Calculated properties

| Crystal | Symmetry | Case | Theory | Remark | Result | experiment |
|---|---|---|---|---|---|---|
| CdInGaSiO₆ | R3 | - | WC | - | electron effective mass m* 0.22 mₑ | - |
| AuTlBr4 | C2/m | - | r²SCAN+rVV10 | - | electron effective mass m* 0.64 mₑ | - |
| ordered SnS₀.₂Se₀.₆Te₀.₂ | R3m | - | PET-OMAD-S (machine-learned potential) | - | elastic modulus C44 44.36 GPa; νH 0.306; vL (polycrystal) 3.705 km/s; S-wave velocity of the polycrystalline material 1.959 km/s; θD^el 218.4 K | - |
| In₆Bi₃Pt | Cm | - | PET-OMat-S (machine-learned potential) | doubtful: it relaxed to a cell whose proportions differ from the given one's by over 8% | incompressibility 31 GPa | - |
| GaAl4N2P3 | I-4m2 | -1.2% biaxial strain in the (001) plane | DFT (PBEsol) | - | E_strained − E_unstrained 2.146 meV atom⁻¹; direction-averaged in-plane stress σip (positive for tension) -1.861 GPa | - |
| MnFeSe2 | P-4m2 | - | DFT (LDA) | - | magnetization M 0.83 μB/atom | - |
| Cd₄Zn₃S₆Se | R3m | biaxially strained by +0.5% in the (0001) plane | Stillinger-Weber (force field) | - | min. optical phonon freq. at Γ (imag. as negative) 35.30 cm⁻¹ | - |
| ordered CdSnS₀.₅Se₁.₅ | Pmm2 | fixed Pb₂Sn₂SSe₃ cell | MACE-MPA-0 (machine-learned potential) | without LO-TO splitting | highest phonon wavenumber at q = 0 (without LO–TO splitting) 205 cm⁻¹ | - |
| BaCdGaGe₂ | I4̄m2 | - | r²SCAN+SOC | - | N(E) within ~0.2 eV of EF 0.272 states/eV per atom | - |
| ordered GaP₀.₅As₀.₂₅Sb₀.₂₅ | P3m1 | - | AM05 | without LO-TO splitting | highest phonon wavenumber at q = 0 (without LO–TO splitting) 356 cm⁻¹ | - |
| K₂AcYSe₄ | P2/m | - | hybrid DFT (HSE06) | - | theoretical lowest direct bandgap 3.037 eV | - |
| ordered Ga₀.₂₅Al₀.₇₅As₀.₇₅Sb₀.₂₅ | P3m1 | biaxially strained by +1.2% in the (0001) plane | PET-MAD-S 1.6 (machine-learned potential) | - | E_strained − E_unstrained 3.059 meV atom⁻¹; direction-averaged in-plane stress σip (positive for tension) 1.638 GPa | - |
| YPt₂Al | R3̄m | - | MS-B86bl | - | N(E) within ~0.2 eV of EF 0.478 states/eV per atom; Fermi velocity averaged over the Fermi surface 6.381 10⁵ m/s | - |
| delafossite CuInO₂ | R3̄m | - | evGW@r²SCAN | - | theoretical lowest direct bandgap 2.846 eV | - |
| AuSiAs | R3m | -1.5% uniaxial strain along [11-20] | DD-RSH-CAM | - | theoretical energy gap 1.15 eV | - |
| Zr₃VO | Pm3̄m | - | rSCAN | - | N(E) within ~0.2 eV of EF 0.714 states/eV per atom | - |
| TaWS₃Te | P3m1 | - | r²SCAN+D3(BJ) | without LO-TO splitting | highest phonon wavenumber at q = 0 (without LO–TO splitting) 399 cm⁻¹ | - |
| IrAlO₄ | Cmmm | - | MS0 | - | volume 9.9 A^3/atom | - |
| BaZnIn3 | I4mm | - | DFT (LDA) | - | formation energy from the elements -0.43 eV atom⁻¹ | - |
| Y2C electride | R-3m | - | DFT (r2SCAN) | - | volume 23.2 A^3/atom | volume 22.71 Å³/atom (diffraction) |
| 1T-TiS₂ | - | +1% uniaxial strain parallel to [112̄0] | GFN1-xTB (tight binding) | doubtful: it relaxed to a cell whose proportions differ from the given one's by over 8% | N(E) within ~0.2 eV of EF 1.705 states/eV per atom; Fermi velocity averaged over the Fermi surface 0.490 10⁵ m/s; E_strained − E_unstrained 0.673 meV atom⁻¹; uniaxial stress (tension positive) 0.941 GPa | - |
| Ti₂GaGe₃ | Amm2 | - | hybrid DFT (HSE06) | - | min. optical phonon freq. at Γ (imag. as negative) 105.3 cm⁻¹ | - |
| BaAl₂As₂ | R3̄m | - | MGGAC | - | theoretical lowest direct bandgap 1.260 eV | - |
| SbOF | R3̄m | - | DFT (r2SCAN) | - | theoretical lowest direct bandgap 4.026 eV | - |
| NaAlTe₂ | R3̄m | - | hybrid DFT (HSE06) | - | theoretical lowest direct bandgap 1.390 eV | - |
| β-Y₂Si₂O₇ | - | biaxially strained by +2% in the (001) plane | DFT (r2SCAN) | - | first-shell Y bond distance (max.) 2.351 Å; (001) out-of-plane strain -2.282 % | - |
| ordered Rb₁.₅Na₁.₅As | R3̄m | - | SevenNet-l3i5 (machine-learned potential) | - | elastic modulus C44 6.41 GPa; maximum zone-centre vibrational frequency of the computational cell 251.6 cm⁻¹; νH 0.326; vL (polycrystal) 2.742 km/s; S-wave velocity of the polycrystalline material 1.394 km/s; θD^el 137.4 K | - |
| CoNiB2 | Amm2 | at 8 GPa | DFT (LDA) | - | N(E) within ~0.2 eV of EF 0.498 states/eV per atom; Fermi velocity averaged over the Fermi surface 3.377 10⁵ m/s | - |
| ordered In₀.₅Al₀.₅P₀.₂₅Sb₀.₇₅ | R3m | - | DFT (r2SCAN) | - | min. optical phonon freq. at Γ (imag. as negative) 30.36 cm⁻¹; directionally averaged lattice thermal conductivity κL at 300 K 7.550 W/mK; lattice thermal conductivity perpendicular to the c axis at 300 K 9.042 W/mK; mean phonon thermal conductivity κph at 300 K, excluding phonon-isotope scattering 7.593 W/mK | - |
| HgAsOSe | C2 | - | DFT (PBEsol) | - | density 7.361 g/cc; mean NN distance 2.192 Å; lattice constant a 5.668 Å; b lattice parameter 5.386 Å; c lattice constant 11.23 Å; β (conventional cell) 102.9 deg | - |
| ordered Zr₀.₅Ti₀.₅Si | Pmn2₁ | - | DFT (r2SCAN) | - | formation energy from the elements -0.88 eV atom⁻¹ | - |
| RbTaSCl4 | C2 | - | DFT (r2SCAN) | - | mean high-frequency relative permittivity 3.228; zero-frequency electronic refractive index (directional average) 1.797 | - |